According to PBE, ordered Sc₀.₆Ga₀.₄N (I4/mmm) (-2.4% (001) biaxial strain) has an a-axis lattice constant of 3.065 Å, a unit cell dimension c of 22.59 Å, a ρ of 5.388 g/cm^3, a ⟨d_NN⟩ of 2.168 Å, a smallest first-neighbour distance of scandium of 2.168 Å and a longest Sc bond length in the first coordination shell of 2.334 Å.
According to PBE+D3(BJ), MoCrO3S3 (Pm) (at 3 GPa) has an a-axis lattice constant of 4.963 Å, a b-axis length of 5.897 Å, a unit cell dimension c of 5.253 Å, a ρ of 3.498 g/cm^3, a ⟨d_NN⟩ of 1.856 Å and a smallest first-neighbour distance of sulfur of 2.006 Å.
At the PBE level, LaFe3Si2 (P6/mmm) (spins ferromagnetic) shows an a-axis lattice constant of 5.321 Å, a ρ of 6.712 g/cm^3 and a ⟨d_NN⟩ of 2.503 Å.
According to PBE, ordered In₀.₂₅Ga₀.₂₅Sc₀.₅N (R3m) (-3% (0001) biaxial strain) has an a-axis lattice constant of 3.333 Å, a unit cell dimension c of 34.21 Å, a ρ of 5.002 g/cm^3, a ⟨d_NN⟩ of 2.038 Å, a smallest first-neighbour distance of gallium of 1.945 Å and a longest Ga bond length in the first coordination shell of 2.027 Å.
According to r2SCAN, VNbC2 (P-6m2) has an a-axis lattice constant of 3.035 Å, a unit cell dimension c of 5.057 Å, a ρ of 6.911 g/cm^3 and a ⟨d_NN⟩ of 2.132 Å.
At the PBE level, ordered Zr₀.₂₅Ti₀.₇₅Si (Cc) shows an a-axis lattice constant of 7.373 Å, a b-axis length of 13.35 Å, a unit cell dimension c of 6.290 Å, a ρ of 4.597 g/cm^3, a ⟨d_NN⟩ of 2.502 Å and a conventional unit cell angle β of 125.9 °.
At the PBE level, RhCo2Ni2C2 (Pbam) shows an a-axis lattice constant of 6.849 Å, a b-axis length of 7.104 Å and a unit cell dimension c of 2.956 Å.
According to r2SCAN, ordered Na₀.₅Li₀.₅YS₂ (P1̄) (ordered variant in C2/m) has an a-axis lattice constant of 3.942 Å, a b-axis length of 6.777 Å, a unit cell dimension c of 6.833 Å, a ρ of 3.244 g/cm^3 and a ⟨d_NN⟩ of 2.752 Å.
According to PBEsol, SrInSn (Pnma) has an a-axis lattice constant of 7.781 Å, a b-axis length of 4.779 Å, a unit cell dimension c of 9.498 Å, a ρ of 6.040 g/cm^3 and a ⟨d_NN⟩ of 3.115 Å.
At the r²SCAN+D3(BJ) level, In2GaSe2S2 (P3m1) (at 4 GPa) shows an a-axis lattice constant of 3.877 Å, a unit cell dimension c of 12.64 Å, a ρ of 5.263 g/cm^3, a ⟨d_NN⟩ of 2.447 Å, a smallest first-neighbour distance of indium of 2.490 Å and a longest In bond length in the first coordination shell of 2.744 Å.
As measured, SnTe (Fm-3m) has a = 6.317 Å (X-ray diffraction) and a density of 6.445 g/cm³ (cubic, 298 K). At the PBEsol level, beta-tin monotelluride shows an a-axis lattice constant of 6.290 Å, a ρ of 6.575 g/cm^3, a ⟨d_NN⟩ of 3.145 Å, a smallest first-neighbour distance of tellurium of 3.145 Å and a longest Te bond length in the first coordination shell of 3.145 Å.
Experiment gives LaS (Fm-3m) a = 5.84 Å (rock-salt) and a density of 5.75 g/cm³ (293 K). At the PBE level, B1 lanthanum monosulphide shows an a-axis lattice constant of 5.882 Å, a ρ of 5.579 g/cm^3 and a ⟨d_NN⟩ of 2.941 Å.